- Mg2YAu2 [I4/mmm]: r2SCAN formation enthalpy -0.67 eV/atom
- In2Ga4P5Sb [#8], neutral Ga-site vacancy (site 2 of 4), 36-atom cell, μi = μi(pure element): HSE06 (remark: doubtful: it includes the strain energy of another functional's geometry) energy of formation 5.12 eV
- La2GeI2 [#12]: rev-vdW-DF2 cell volume per atom 37.2 A^3/atom; vs measured: La2GeI2 (P-3m1): volume 37.29 Å³/atom (diffraction)
- RuFeIr6 [P4/mmm], Os substituting for Fe, 1 in 4: r2SCAN density of states within about 0.4 eV of the Fermi energy 0.825 states/eV per atom, spin polarization near the Fermi level 3.16 %, net spin magnetization integrated over the cell 3.38 μ_B, maximum site-projected spin moment 3.354 μ_B
- Sn6GaGe8C3 [#1], mid pair: PET-OMAD-S (machine-learned potential) energy of the pair relative to the two isolated defects 0.055 eV
- Mn4Fe2PtNi3 [#99], (110) surface plane, 6.0 Å thick film: PBEsol (remark: doubtful: the cells may be in different spin or electronic states, so their differences needn't come from the stated change) magnetic moment 1.18 μB per atom
- Nb3B2 [#127], Lu incorporated on the Nb sublattice (6-fold site), x_Lu = 16.7%: optB88-vdW density of states within about 0.4 eV of the Fermi energy 0.498 states/eV per atom
- Sr3In2Sn2 [#71], (100) surface plane, 11.4 Å thick film: HSE06 (remark: doubtful: it includes the strain energy of another functional's geometry) E_surf 0.78 J m-2
- Hg2Zn5Se2Te5 [#1], neutral Te antisite on the Se site (next to 4 Zn), 28-atom simulation cell: HSE06 calculated largest energy gap near the Fermi level 1.258 eV, calculated energy of the lowest unoccupied state relative to the highest occupied state 1.258 eV
- V3C2 [#63]: PET-OMat-S (machine-learned potential) cell volume per atom 9.8 A^3/atom
- Fe3Ir [#123]: PBEsol density of states within about 0.4 eV of the Fermi energy 0.842 states/eV per atom, spin polarization near the Fermi level -4.47 %, maximum site-projected spin moment 2.716 μ_B
- LiHZnCO4 [Pmn21]: HSE06 a-axis length 3.355 Å, b 5.310 Å, c-axis length 9.516 Å
- YMnCo4 [#216], Cd incorporated on the Mn sublattice, substituted fraction x = 1/4: r2SCAN a-axis length 6.970 Å, average distance from the dopant site to its 16 nearest neighbors 2.941 Å, ΔV/V (per-atom volumes) 1.301 %
- ZnO [R3m], (11-20) surface, 9.7 Å film: HISS calculated electronic band gap 3.70 eV; vs measured: ZnO (phase not stated): band gap 3.4 eV (intrinsic, undoped)
- 2H-TaS2 [P63/mmc], I substituting for S, 1 in 16: LDA (remark: doubtful: it includes the strain energy of another functional's geometry) ΔE_sub 0.26 eV
- BaO2 [Immm]: HSE06 cell volume per atom 18.3 A^3/atom; vs measured: BaO2 (I4/mmm): volume 16.52 Å³/atom (diffraction)